Computed values

In the lab, unstrained SiC (3C (zinc blende), F-43m) shows a highest zone-centre phonon of 797.5 cm⁻¹ (292 K, FTIR reflectance).
Q: What does r2SCAN give for 4H-SiC (space group P63mc) (+2.4% uniaxial strain along [1-100]) (remark: without LO-TO splitting)?
A: The highest optical phonon frequency at Γ is 919 1/cm.

Task: estimate the PBE result for Al2AsSb (space group P-4m2) (-2% uniaxial strain along [110]) (remark: without LO-TO splitting).
Answer: highest optical phonon frequency at Γ 354 1/cm

Q: What does Stillinger-Weber (force field) give for a 2D sheet of tungsten disulphide (+0.8% equibiaxial in-plane strain) (remark: without LO-TO splitting)?
A: The highest optical phonon frequency at Γ is 487 1/cm.

Q: What does PBEsol give for L12 Pt$_3$Ni (remark: without LO-TO splitting)?
A: The highest optical phonon frequency at Γ is 214 1/cm.

Q: What does PBEsol give for TaSbSe$_5$ (space group Pm) (remark: doubtful: it relaxed to a cell whose proportions differ from the given one's by over 8%; without LO-TO splitting)?
A: The highest optical phonon frequency at Γ is 268 1/cm.

Task: estimate the MACE-MPA-0 (machine-learned potential) result for WC-type molybdenum mononitride (space group P$\bar{6}$m2) (remark: without LO-TO splitting).
Answer: highest optical phonon frequency at Γ 520 1/cm

Q: What does PET-MAD-S 1.6 (machine-learned potential) give for InGaPSb (space group P3m1) (remark: without LO-TO splitting)?
A: The highest optical phonon frequency at Γ is 306 1/cm.

Q: What does PET-OMat-S (machine-learned potential) give for Cd2STe (space group P3m1) (+1% biaxial strain in the (0001) plane) (remark: without LO-TO splitting)?
A: The highest optical phonon frequency at Γ is 239 1/cm.

Q: What does PBEsol give for YSc2N3 (space group Immm) (-0.5% uniaxial strain along [100]) (remark: without LO-TO splitting)?
A: The highest optical phonon frequency at Γ is 553 1/cm.

Q: What does MACE-MPA-0+D3(BJ) (machine-learned potential) give for MgSn5O6 (space group Pm) (remark: without LO-TO splitting)?
A: The highest optical phonon frequency at Γ is 517 1/cm.

Task: estimate the MACE-MPA-0 (machine-learned potential) result for scandium niobate (space group P$\bar{4}$m2) (remark: without LO-TO splitting).
Answer: highest optical phonon frequency at Γ 613 1/cm

Task: estimate the Stillinger-Weber (force field) result for Zn$_2$Cd$_4$S$_5$Te (space group P3m1) (at 2 gigapascals) (remark: without LO-TO splitting).
Answer: highest optical phonon frequency at Γ 455 1/cm